[GFN1-xTB (tight binding)] In4P2AsSb (space group R3m, rhombohedral): volume = 28.6 Å³/atom
[SevenNet-0 (machine-learned potential)] PbHf3O4H6 (space group Fm-3m, cubic), under 12 GPa pressure: volume = 10.0 Å³/atom
[PET-OMat-S+D3(BJ) (machine-learned potential)] Cu2PbGeSe4 (space group I-4, tetragonal): volume = 25.0 Å³/atom
[SevenNet-l3i5 (machine-learned potential)] Mg4Hf2SiGeN8 (space group P1, triclinic): volume = 13.0 Å³/atom
[DFT-PBEsol] wurtzite aluminum antimonide (space group P63mc, hexagonal), biaxially strained by +2.4% in the (0001) plane: volume = 30.4 Å³/atom; vs experiment: unstrained AlSb (F-43m): volume 28.86 Å³/atom (diffraction)
[DFT (r2SCAN)] TiWO5 (space group I4mm, tetragonal): volume = 17.4 Å³/atom
[DFT-PBE] chromium disilicide (space group I4/mmm, tetragonal): volume = 11.9 Å³/atom; vs experiment: CrSi2 (P6422): volume 12.02 Å³/atom (diffraction)
[PET-OMAD-S (machine-learned potential)] Ba2CuTe3 (space group P-6, hexagonal), under 8 GPa pressure: volume = 33.4 Å³/atom
[PET-OMat-S (machine-learned potential)] CaF2-type cobalt disilicide: volume = 12.8 Å³/atom; vs experiment: volume 12.87 Å³/atom (diffraction)
[DFT-PBEsol] SiGe (space group P-6m2), +2% uniaxial strain along [11-20]: volume = 21.5 Å³/atom
[DFT (r2SCAN)] Si2GeSn (space group P3m1), +0.8% biaxial strain in the (11-20) plane: volume = 24.1 Å³/atom
[MACE-MPA-0+D3(BJ) (machine-learned potential)] InGaAl2Sb4 (space group P-4m2, tetragonal): volume = 30.2 Å³/atom